First-principles data

Formula, Space group, System, lab value, Functional, Remark, Result
AgCaGaSb2, P3m1, -1% biaxial strain in the (0001) plane, -, DFT (LDA), -, calculated band gap E_g 0.00 eV
Ca5CdO6, Cm, +0.75% uniaxial strain along [100], -, DFT-PBE, -, hole effective mass (harmonic mean over directions) 1.996 m₀
Sn5SiGe6, P3m1, +2% biaxial strain in the (11-20) plane, -, DFT-PBEsol, doubtful, strain energy 6.362 meV atom⁻¹
CuAu-I ordered In0.5Ga0.5As, P-4m2, -0.75% biaxial strain in the (001) plane, -, SevenNet-l3i5 (machine-learned potential), -, strain energy 0.746 meV atom⁻¹; avg. in-plane stress (+ = tension) -0.602 GPa
SrZrN2, R-3m, -1.6% biaxial strain in the (0001) plane, -, PET-MAD-S 1.6 (machine-learned potential), without LO-TO splitting, highest-frequency Γ mode without LO–TO splitting 618 cm^-1
LaO6Pb2Ta, C2/m, "+3% biaxial strain in the (001) plane, other dimensions held", -, DFT-PBEsol, -, average nearest-neighbor distance 2.155 Å; shortest bond length from O to its first coordination sphere 1.984 Å; longest center-to-vertex distance in the O coordination polyhedron 2.044 Å
titanium dioxide-II, Pbcn, -, "a = 4.531, b = 5.501, c = 4.906 Å (powder, on the paper's own axes), density 4350 kg/m³, or 4.35 g/cm³ (α-PbO2 type, orthorhombic, theoretical (X-ray) density)", DFT-PBEsol, -, lattice parameter a 4.541 Å; length of lattice vector b 5.498 Å; unit-cell edge length c 4.886 Å; density ρ 4.349 g/cm3; average nearest-neighbor distance 1.871 Å
Ga5P2As2Sb, I-4m2, +1.2% biaxial strain in the (001) plane, -, DFT-PBEsol, -, strain perpendicular to the (001) plane -1.107 %
IrNiRu2, P3m1, -, -, PET-OMat-S (machine-learned potential), -, formation energy from the elements 0.03 eV/atom
rock-salt tantalum carbide, -, -2.4% biaxial strain in the (001) plane, -, DFT-PBE, -, lowest Γ-point phonon frequency excluding acoustic modes (imaginary reported as negative) 496.1 cm^-1
Cs2AgGaCl6, P4/mmm, -, -, SevenNet-0 (machine-learned potential), -, atomic volume 29.6 Å^3/atom
NbBSi2, R3m, -, -, WC, -, average DOS within approximately ±0.2 eV of the Fermi level 0.405 states/eV per atom; mean carrier speed at the Fermi energy 5.395 10⁵ m/s
ordered PbZr0.5Ti0.5O3, P4mm, -1.2% biaxial strain in the (001) plane, -, DFT-r2SCAN, -, hole effective mass (harmonic mean over directions) 0.541 m₀
AgIn2N, P4/mmm, -, -, DFT-PBEsol, -, density ρ 6.132 g/cm3; average nearest-neighbor distance 2.240 Å; lattice parameter a 4.759 Å; unit-cell edge length c 4.202 Å; avg. NN distance at the In site (2 neighbors) 2.380 Å
Hf2ZrTiO8, C2/m, -, -, DFT-PBE, -, shortest bond length from Hf to its first coordination sphere 2.066 Å; longest center-to-vertex distance in the Hf coordination polyhedron 2.101 Å
CeO6SnSr2, P4/mmm, -, -, PET-OMat-S+D3(BJ) (machine-learned potential), -, atomic volume 15.3 Å^3/atom
ordered K0.5Cs0.5Cl0.5I0.5, P4/mmm, at 2 GPa, -, DFT-PBEsol, doubtful, hole effective mass (harmonic mean over directions) 0.768 m₀
Co3Fe, Pm-3m, -, -, SCAN, -, magnetization M 2.04 Bohr magnetons per atom
Hg2Na, Fd-3m, -, "Hg2Na (modified AlB2 type, P6/mmm): density 9.96 g/cm³ (X-ray density from lattice parameters)", DFT-PBEsol, -, density ρ 9.336 g/cm3; average nearest-neighbor distance 3.160 Å; lattice parameter a 8.451 Å; avg. NN distance at the Hg site (6 neighbors) 2.988 Å
ordered CdSe0.4Te0.6, I-4m2, at 4 GPa, -, DFT-PBE, -, hole effective mass (harmonic mean over directions) 0.157 m₀
ordered GaTe0.375Se0.375S0.25, Pm, -, -, PBE+D3, -, electron effective mass m* 0.14 m₀
indium monoselenide, I4/mcm, -, -, DFT-PBE, -, atomic volume 29.3 Å^3/atom
anti-NiAs-type niobium nitride, -, +3% biaxial strain in the (0001) plane, -, DFT-PBEsol, -, lowest Γ-point phonon frequency excluding acoustic modes (imaginary reported as negative) 143.4 cm^-1
GeNi3PdSi3, Pm, -, -, PET-OMat-S (machine-learned potential), without LO-TO splitting, highest-frequency Γ mode without LO–TO splitting 377 cm^-1
HfZr3O8, P-4m2, -2% uniaxial strain along [110], -, GW (G₀W₀@PBE), -, calculated minimum direct band gap 5.708 eV
In2GaAlS5O, Cm, -2.4% uniaxial strain along [010], -, SevenNet-l3i5 (machine-learned potential), -, "strain energy 3.508 meV atom⁻¹; uniaxial stress (+ tensile, − compressive) -2.383 GPa"
SeTeW, P6_3mc, -2.25% biaxial strain in the (0001) plane, -, SevenNet-0+D3(BJ) (machine-learned potential), -, atomic volume 21.9 Å^3/atom
Pb5STe4, I4/mmm, -1.5% biaxial strain in the (001) plane, -, GFN1-xTB (tight binding), -, strain energy 10.36 meV atom⁻¹; avg. in-plane stress (+ = tension) -3.896 GPa
AlAs2In2Sb, P3m1, -, -, MACE-MPA-0 (machine-learned potential), -, atomic volume 29.3 Å^3/atom
grattarolaite (Fe3O7P), -, -2.25% biaxial strain in the (0001) plane, -, DFT-PBEsol, not the ground state, strain perpendicular to the (0001) plane 2.278 %
ordered PbHf0.5Ti0.5O3, Amm2, -, -, LAK, -, formation energy from the elements -2.81 eV/atom
GaO6TaZr, P4_2nm, at 7.5 GPa, -, PET-OMAD-S (machine-learned potential), -, atomic volume 11.1 Å^3/atom